We ran DSH on rhombohedral Ga₂Zn₃Se₆ (space group R3, rhombohedral) and found that its calculated widest band gap in the vicinity of the Fermi level is 2.782 eV and its calculated E_gap (HOMO-LUMO) is 2.782 eV.

When rhombohedral Na₂KSbCl₆ (space group R3, rhombohedral) is calculated with PBEsol+D3, the calculated widest band gap in the vicinity of the Fermi level is 3.598 eV and the calculated E_gap (HOMO-LUMO) is 3.598 eV.

When Si substituting for As (6-fold site) in SrCaZnAs2 (space group Cmc21) (1 in 12) is calculated with hybrid DFT (HSE06), the calculated widest band gap in the vicinity of the Fermi level is 1.045 eV and the calculated E_gap (HOMO-LUMO) is 0.000 eV.

We ran DD-r²SCANH on the neutral O vacancy (site 2 of 3) in orthorhombic ZnCa₃O₄ (space group Pmn2₁, orthorhombic) (32-atom supercell) and found that its calculated widest band gap in the vicinity of the Fermi level is 3.312 eV and its calculated E_gap (HOMO-LUMO) is 3.312 eV.

We ran HISS on Rb2AgCoCl6 (space group Fm-3m) and found that its calculated widest band gap in the vicinity of the Fermi level is 2.929 eV and its calculated E_gap (HOMO-LUMO) is 2.929 eV.

When rhombohedral NbCu₃S₃Se (space group R3m, rhombohedral) is calculated with hybrid DFT (HSE06), the calculated widest band gap in the vicinity of the Fermi level is 2.498 eV and the calculated E_gap (HOMO-LUMO) is 2.498 eV.

When a neutral Ga antisite on the In site (site 2 of 5) in monoclinic ordered In₀.₆₂₅Ga₀.₃₇₅P₀.₅As₀.₅ (space group Cm, monoclinic) (32-atom supercell) is calculated with evGW@r²SCAN, the calculated widest band gap in the vicinity of the Fermi level is 1.072 eV and the calculated E_gap (HOMO-LUMO) is 1.072 eV.

When a N atom occupying an O lattice site (site 2 of 3) in orthorhombic Sn₂BaO₃ (space group Pca2₁, orthorhombic) (1-in-12 replacement) is calculated with r²SCAN0 (remark: doubtful: a hybrid seldom loses a moment, so this one has probably kept a false state from its start), the calculated widest band gap in the vicinity of the Fermi level is 1.717 eV, the calculated E_gap (HOMO-LUMO) is 0.000 eV, the net spin magnetisation per cell is 0.000 μB and the max. atomic spin moment m_s is 0.000 μB.

When Fe substituting for Cu in CuSiO3 (space group Pmma) (1 in 8) is calculated with r²SCAN+rVV10 (remark: not the ground state), the calculated widest band gap in the vicinity of the Fermi level is 0.791 eV and the calculated E_gap (HOMO-LUMO) is 0.020 eV. Experimentally, undoped CuSiO3 (dehydrated dioptase, R-3) has a band gap of 3.52 eV (powder, 300 K, UV-VIS reflectance).

When Ge substituting for Si (site 1 of 2) in Y2Si2O7 (space group P21/m) (1 in 8) is calculated with HISS, the calculated widest band gap in the vicinity of the Fermi level is 7.708 eV and the calculated E_gap (HOMO-LUMO) is 7.708 eV.

When an Au atom occupying an Ag lattice site (3-fold site) in monoclinic Ag₂SiS₃ (space group P2₁/c, monoclinic) (1-in-8 replacement) is calculated with hybrid DFT (HSE06), the calculated widest band gap in the vicinity of the Fermi level is 2.737 eV and the calculated E_gap (HOMO-LUMO) is 2.737 eV.

When La4MnOS6 (space group P63mc) is calculated with hybrid DFT (HSE06) (remark: not the ground state), the calculated widest band gap in the vicinity of the Fermi level is 3.115 eV, the calculated E_gap (HOMO-LUMO) is 3.115 eV and the max. atomic spin moment m_s is 4.488 μB.

We ran DD-r²SCANH on a neutral S vacancy (next to 3 Be and 1 Zn) in Be2Zn3S3Se2 (space group R3m) (40-atom cell) and found that its calculated widest band gap in the vicinity of the Fermi level is 2.610 eV and its calculated E_gap (HOMO-LUMO) is 2.610 eV.

We ran DFT (LDA) on Mg2Zn2S3Te (space group Cm) and found that its calculated widest band gap in the vicinity of the Fermi level is 1.078 eV and its calculated E_gap (HOMO-LUMO) is 1.078 eV.

We ran HSE06+D3(BJ) on the neutral Se vacancy (site 4 of 7) in trigonal Sn₃HfSSe₇ (space group P3m1, trigonal) (36-atom supercell) and found that its calculated widest band gap in the vicinity of the Fermi level is 1.000 eV and its calculated E_gap (HOMO-LUMO) is 1.000 eV.

When chalcopyrite zinc tin diphosphide is calculated with DFT-PBEsol, the calculated widest band gap in the vicinity of the Fermi level is 0.797 eV and the calculated E_gap (HOMO-LUMO) is 0.797 eV. In experiments on ZnSnP2 (I-42d), the band gap is 1.66 eV.

When cubic AlCr₄CuSe₈ (space group F4̄3m, cubic) is calculated with hybrid DFT (HSE06), the calculated widest band gap in the vicinity of the Fermi level is 1.152 eV, the calculated E_gap (HOMO-LUMO) is 1.152 eV and the max. atomic spin moment m_s is 3.233 μB.

We ran hybrid DFT (HSE06) on the neutral S vacancy in orthorhombic SnAu₂Cs₂S₄ (space group Fddd, orthorhombic) (36-atom supercell) and found that its calculated widest band gap in the vicinity of the Fermi level is 2.791 eV and its calculated E_gap (HOMO-LUMO) is 2.791 eV.

We ran DFT (r2SCAN) on a Zn atom occupying an Al lattice site (next to 3 As and 1 P) in trigonal Al₂BPAs₂ (space group P3m1, trigonal) (1-in-8 replacement) and found that its calculated widest band gap in the vicinity of the Fermi level is 0.527 eV and its calculated E_gap (HOMO-LUMO) is 0.000 eV.

When monoclinic Tl₃SCl (space group C2/m, monoclinic) is calculated with r²SCAN+rVV10+SOC, the calculated widest band gap in the vicinity of the Fermi level is 0.215 eV and the calculated E_gap (HOMO-LUMO) is 0.215 eV.

We ran hybrid DFT (HSE06) on a neutral Cu interstitial in monoclinic ZnHg₄CdS₆ (space group Cm, monoclinic) (36-atom supercell) and found that its calculated widest band gap in the vicinity of the Fermi level is 0.906 eV and its calculated E_gap (HOMO-LUMO) is 0.000 eV.

We ran hybrid DFT (HSE06) on Zn substituting for Si in Mg2SiO4 (space group P-3m1) (1 in 6) and found that its calculated widest band gap in the vicinity of the Fermi level is 4.284 eV, its calculated E_gap (HOMO-LUMO) is 2.169 eV, its net spin magnetisation per cell is 2 μB and its max. atomic spin moment m_s is 0.563 μB. Experimentally, undoped Mg2SiO4 (Pnma) has an optical gap of 8.4 eV (optical absorption and reflectivity).

We ran hybrid DFT (HSE06) on a N atom occupying an O lattice site (next to 1 Cd and 3 Zn) in trigonal ordered Mg₀.₅Cd₀.₂₅Zn₀.₂₅O (space group P3m1, trigonal) (1-in-16 replacement) and found that its calculated widest band gap in the vicinity of the Fermi level is 2.170 eV and its calculated E_gap (HOMO-LUMO) is 0.000 eV.

When an Er atom occupying a Ti lattice site in monoclinic dibarium titanate (Ba₂TiO₄) (space group P2₁/c, monoclinic) (1-in-4 replacement) is calculated with DFT-PBEsol, the calculated widest band gap in the vicinity of the Fermi level is 2.773 eV and the calculated E_gap (HOMO-LUMO) is 0.380 eV.

When the neutral Au vacancy in tetragonal Au₂Cs₃I (space group P4/mmm, tetragonal) (24-atom supercell) is calculated with hybrid DFT (HSE06), the calculated widest band gap in the vicinity of the Fermi level is 2.137 eV and the calculated E_gap (HOMO-LUMO) is 0.000 eV.

When a neutral Pb vacancy (next to 3 S and 2 Te) in Pb6S4SeTe (space group Cm) (36-atom cell) is calculated with DSH, the calculated widest band gap in the vicinity of the Fermi level is 1.263 eV and the calculated E_gap (HOMO-LUMO) is 1.263 eV.

When an Al atom occupying a Zn lattice site (site 1 of 5) in triclinic Zn₅HgSe₆ (space group P1, triclinic) (1-in-20 replacement) is calculated with hybrid DFT (HSE06), the calculated widest band gap in the vicinity of the Fermi level is 1.537 eV and the calculated E_gap (HOMO-LUMO) is 0.000 eV.

When trigonal Cd₃Mg₃Se₄Te₂ (space group P3m1, trigonal) is calculated with hybrid DFT (HSE06), the calculated widest band gap in the vicinity of the Fermi level is 1.419 eV and the calculated E_gap (HOMO-LUMO) is 1.419 eV.

When the neutral F vacancy in tetragonal yttrium selenide fluoride (YSeF) (space group P4/nmm, tetragonal) (24-atom supercell) is calculated with DD-RSH-CAM, the calculated widest band gap in the vicinity of the Fermi level is 0.754 eV, the calculated E_gap (HOMO-LUMO) is 0.646 eV, the net spin magnetisation per cell is 1 μB and the max. atomic spin moment m_s is 0.054 μB.

We ran hybrid DFT (HSE06) on the neutral S vacancy (site 1 of 6) in triclinic ordered Cd₀.₁₂₅Zn₀.₈₇₅S₀.₇₅Se₀.₂₅ (space group P1, triclinic) (32-atom supercell) and found that its calculated widest band gap in the vicinity of the Fermi level is 2.385 eV and its calculated E_gap (HOMO-LUMO) is 2.385 eV.

When a 2D slab of Sn₄TiS₅Se₅ is calculated with hybrid DFT (HSE06), the calculated widest band gap in the vicinity of the Fermi level is 0.995 eV and the calculated E_gap (HOMO-LUMO) is 0.995 eV.

When a Ge atom occupying a Be lattice site in tetragonal beryllium monoxide (BeO) (space group P4₂/mnm, tetragonal) (1-in-16 replacement) is calculated with DFT-PBEsol, the calculated widest band gap in the vicinity of the Fermi level is 3.311 eV and the calculated E_gap (HOMO-LUMO) is 3.311 eV. Measurements on undoped BeO (wurtzite, P63mc) find a band gap of 10.6 eV.